Task: estimate the PBE+D3(BJ) result for ordered W0.25Mo0.75S1.75Se0.25 in No. 156.
Answer: cell length a 3.165 Å, cell length c 24.34 Å, D_calc 6.098 g/cm^3, average distance from each atom to its closest neighbor 2.412 Å, shortest S nearest-neighbour distance 2.394 Å and maximum first-shell bond length around sulfur 2.410 Å

Q: What does rSCAN give for cotunnite HfO2 in No. 62?
A: The cell volume per atom is 9.7 Å3/atom.
When HfO2 (P21/c) is measured, the volume is 11.53 Å³/atom (diffraction).

Q: What does GFN1-xTB (tight binding) give for a 2D sheet of ordered ZrS1.5Se0.5 (biaxial in-plane strain ε = +0.8%)?
A: The theoretical min. direct gap is 0.780 eV.

Task: estimate the HSE06@PBE result for α-NaOH in Cmcm (+1.5% biaxial strain in the (001) plane).
Answer: theoretical band gap 4.74 eV

Task: estimate the PET-OMat-S (machine-learned potential) result for TmVO4 in No. 141 (ε_[110] = -1%, uniaxial).
Answer: strain energy 0.303 meV atom⁻¹ and applied uniaxial stress (σ > 0 for tension) -0.739 GPa

Task: estimate the DFT-PBEsol result for rutile GeO2 in No. 136.
Answer: cell volume per atom 9.4 Å3/atom
In the lab, GeO2 (P42/mnm) shows a volume of 9.23 Å³/atom (diffraction).

Task: estimate the DFT-PBE result for PbAl2ZrO6 in No. 121 (remark: doubtful: it includes the strain energy of another functional's geometry).
Answer: formation energy per atom -2.57 eV atom⁻¹

Q: What does DFT (r2SCAN) give for Na2LaYO4 in No. 12 (ε_[100] = -2%, uniaxial)?
A: The cell volume per atom is 14.7 Å3/atom.

Task: estimate the DFT-PBE result for ordered In0.25Sc0.25Al0.5N in No. 25.
Answer: cell length a 3.460 Å, unit-cell parameter b 4.527 Å, cell length c 6.196 Å, D_calc 4.615 g/cm^3 and average distance from each atom to its closest neighbor 1.977 Å

Task: estimate the DFT-PBE result for ordered Na0.5Li0.5NbO3 in No. 146 (+1.6% equibiaxial strain in (0001)).
Answer: strain energy 5.047 meV atom⁻¹ and average in-plane stress (tensile positive) 4.327 GPa

Q: What does DFT-PBEsol give for Ga3P2N in Cmc21 (+2.4% uniaxial strain along [001])?
A: The mh* (harmonic average over directions) is 0.304 mₑ, the strain energy is 6.363 meV atom⁻¹ and the applied uniaxial stress (σ > 0 for tension) is 5.109 GPa.

Task: estimate the DFT-PBE result for Sr2MoCrO6 in No. 123 (remark: not the ground state).
Answer: density of states within about 0.2 eV of the Fermi energy 0.340 states/eV per atom, spin polarization ratio near the Fermi energy 31.03 % and maximum local spin moment 2.242 μ_B

Q: What does PET-OMat-S (machine-learned potential) give for FeCo3 in No. 12?
A: The bulk modulus B is 176 GPa.

Task: estimate the DFT (r2SCAN) result for hcp Ru.
Answer: density of states within about 0.2 eV of the Fermi energy 0.758 states/eV per atom and average Fermi velocity 7.134 10⁵ m/s

Q: What does optB88-vdW give for Ru2PtNi in No. 10 (P = 3 GPa)?
A: The cell volume per atom is 13.6 Å3/atom.

Task: estimate the DFT (r2SCAN) result for Cs2SiCl2F4 in No. 139 (-0.5% equibiaxial strain in (110)).
Answer: theoretical band gap 6.21 eV